Ba3 Hf1 O9 Ti2 (Cm), (001) in-plane biaxial strain of -2.25%, no out-of-plane cell relaxation / PBEsol / mean nearest-neighbor separation 2.129 angstrom / smallest first-neighbour distance of barium 2.791 angstrom / maximum distance from Ba to its first-shell neighbors 2.879 angstrom
Mo1 S2, atomically thin sheet, strained +0.5% along both in-plane axes / non-SCC DFTB+LJ (tight binding) / E(ε) − E(0) 1.430 meV per atom / average in-plane stress σ2D (+ tensile, − compressive) 1.432 N/m
ceria (CeO2), +0.5% isotropic strain within the (001) plane / PBEsol (remark: without LO-TO splitting) / ω_max(Γ) 438 cm^-1 [observed: unstrained CeO2 (cubic fluorite, Fm-3m): highest zone-centre phonon 464 cm⁻¹ (ceramic, 300 K, Raman scattering)]
C2 Hf2 N1 Ti1 (I4mm) / MACE-MPA-0 (machine-learned potential) / Voigt–Reuss–Hill shear modulus 192.9 GPa / Young's modulus (Voigt–Reuss–Hill average) 469.0 GPa / c11 526.6 GPa / c12 163.5 GPa / c13 127.6 GPa / c33 584.5 GPa